DFT results

formula & symmetry & system & lab value & functional & remark & result \\
\hline
trigonal InAu₃Sc₂ & P3̄m1 & neutral Sc vacancy (next to 8 Au and 6 In), 36-atom supercell, elemental reference states & - & PET-OMAD-S (machine-learned potential) & - & ΔE_f 2.72 eV \\
rhombohedral Ga₃InBP₅ & R3m & (112̄0)-oriented surface, slab thickness = 7.6 Å & - & HSE06 & - & surface energy 0.54 J/m² \\
orthorhombic MoW₄Nb₂Ta & Pmmm & - & - & PBEsol & - & near-Fermi-level density of states (DOS, window half-width ≈ 0.4 eV) 0.520 states/eV per atom \\
monoclinic LaAcS₄ & Cm & (010)-oriented surface, slab thickness = 10.3 Å & - & HSE06 & - & average nearest-neighbor distance ⟨d_NN⟩ 2.588 Å; distance between the top and bottom atomic planes of the slab 7.955 Å; shortest interatomic distance d_min 2.109 Å \\
tetragonal GaZn₂Ru₄Ge & P4/mmm & Al dopant on a Ge site, 1 in every 4 substituted & - & HSE06 & - & near-Fermi-level density of states (DOS, window half-width ≈ 0.4 eV) 0.854 states/eV per atom \\
tetragonal Ga₄CuAg & P4/mmm & (101)-oriented surface, slab thickness = 3.4 Å & - & r²SCAN & - & workfunction 4.38 eV \\
Cr3Co5 & Cmmm & - & - & PBEsol & - & net magnetization 0.04 μB per atom \\
tetragonal CoRh₄Ir₅ & P4/mmm & - & - & HSE12s & - & near-Fermi-level density of states (DOS, window half-width ≈ 0.4 eV) 0.718 states/eV per atom; electron spin polarization in an energy window around E_F -1.83 %; largest local magnetic moment (spin contribution) 2.548 Bohr magnetons \\
IrNi4 & - & (100) film, about 8 Å thick ({310} on the underlying cubic axes) & - & BEEF-vdW & - & net magnetization 0.66 μB per atom \\
Ba4SnP & P4/mmm & - & - & r²SCAN & - & lattice parameter a 5.683 Å; c 8.035 Å \\
hexagonal In₃Ir₂Sc₃ & P6̄2m & neutral In vacancy, 24 atoms/cell & - & PBEsol & - & near-Fermi-level density of states (DOS, window half-width ≈ 0.4 eV) 0.636 states/eV per atom \\
monoclinic Mg₂GeS₂Te & Cm & - & - & r²SCAN & - & lattice parameter a 6.749 Å; unit-cell edge length b 3.896 Å; c 9.660 Å; volumetric mass density 4.092 g/cc; average nearest-neighbor distance ⟨d_NN⟩ 2.662 Å; mean bond length at the Ge site for 6-fold coordination 2.846 Å \\
pyrite-type palladium pernitride & - & - & - & r²SCAN & - & volume per atom 10.5 Å³/atom \\
Hf5N4 & I4/m & (001) surface, 9.1 Å film & - & HSEsol & doubtful: it includes the strain energy of another functional's geometry & surface energy 1.79 J/m² \\
SrCa2TeO6 & R-3 & - & - & GW (G0W0@PBEsol) & - & theoretical width of the largest electronic gap close to E_F 5.576 eV; theoretical energy separation between the highest filled and lowest empty states 5.576 eV \\
trigonal MoTiSe₂Te₂ & P3m1 & I dopant on a Te site (next to 3 Mo), 12.5% I doping & - & r²SCAN+rVV10 & - & lattice parameter a 3.524 Å; c 13.38 Å; average bond length at the dopant site (3 nearest neighbors) 2.757 Å; ΔV/V (per-atom volumes) -0.374 % \\
AgNCO & P21/m & Pt substituting for Ag, 1 in 8 & - & vdW-DF-cx & - & total magnetization of the cell 0.996 Bohr magnetons; largest local magnetic moment (spin contribution) 0.382 Bohr magnetons \\
CdZn4SeTe4 & R3m & (11-20) surface, 4.3 Å film & - & HSE06 & - & theoretical band-gap energy 3.12 eV \\
monoclinic TiZrHf₂Se₈ & C2/m & 2D form, 2-layer slab & - & HSE12s & - & E_vac − E_VBM 6.00 eV \\
cubic Fe₂Mg & Fd3̄m & neutral Mg vacancy, 24 atoms/cell & - & r²SCAN & - & average outward breathing displacement of the defect's nearest neighbours -0.001 Å; largest atomic shift in the host crystal 0.043 Å \\
two-layer pseudowollastonite (calcium metasilicate) & - & In dopant on a Ca site (site 2 of 2), 1 in every 6 substituted & - & r²SCAN+rVV10 & - & theoretical width of the largest electronic gap close to E_F 2.556 eV; theoretical energy separation between the highest filled and lowest empty states 0.723 eV \\
cubic Cu₃Y₃Sb₄ & I4̄3d & As dopant on a Sb site, 1 in every 16 substituted & - & r²SCAN & - & theoretical width of the largest electronic gap close to E_F 0.451 eV; theoretical energy separation between the highest filled and lowest empty states 0.451 eV \\
monoclinic Al₇InPAs₇ & Cm & - & - & PBEsol+D3(BJ) & - & theoretical width of the largest electronic gap close to E_F 1.266 eV; theoretical energy separation between the highest filled and lowest empty states 1.266 eV \\
rhombohedral MoW₄Ta₂ & R3̄m & Nb dopant on a W site (next to 3 Mo, 4 Ta and 7 W), 1 in every 16 substituted & - & HSE06 & - & near-Fermi-level density of states (DOS, window half-width ≈ 0.4 eV) 0.351 states/eV per atom \\
orthorhombic Ga₂In₂PAs₃ & Fmm2 & neutral In self-interstitial, 32-atom supercell, elemental reference states & - & HSE06 & doubtful: it includes the strain energy of another functional's geometry & ΔE_f 4.08 eV \\
orthorhombic LaGaO3 & Pnma & - & band gap 4.4 eV & r²SCAN+rVV10 & - & theoretical width of the largest electronic gap close to E_F 4.466 eV; theoretical energy separation between the highest filled and lowest empty states 4.466 eV \\
tetragonal NiNb₈ & I4/mmm & (100)-oriented surface, slab thickness = 4.8 Å & - & HISS & doubtful: it includes the strain energy of another functional's geometry & surface energy 2.76 J/m² \\
orthorhombic ZrSnS₃ & Pnma & (010)-oriented surface, slab thickness = 3.7 Å & - & r²SCAN+D3(BJ) & - & surface energy 0.48 J/m² \\
tetragonal ZnCa₄Ba & P4/mmm & (110)-oriented surface, slab thickness = 5.4 Å & - & PBEsol & - & surface energy 0.49 J/m² \\
A15 PdV₃ & - & Ir dopant on a vanadium site, 1 in every 24 substituted & - & HSE06 & - & near-Fermi-level density of states (DOS, window half-width ≈ 0.4 eV) 0.795 states/eV per atom \\
rhombohedral Co₃Fe₂ & R3̄m & - & - & PBEsol & not the ground state & lattice parameter a 2.453 Å; c 30.32 Å; volumetric mass density 9.095 g/cc; average nearest-neighbor distance ⟨d_NN⟩ 2.451 Å; shortest interatomic distance d_min 2.450 Å \\
triclinic Sn₄Ge₃ & P1 & neutral Ge vacancy (site 6 of 6), 28-site supercell, μ_Sn at the Sn-rich limit & - & PET-OMat-S (machine-learned potential) & - & ΔE_f 1.43 eV \\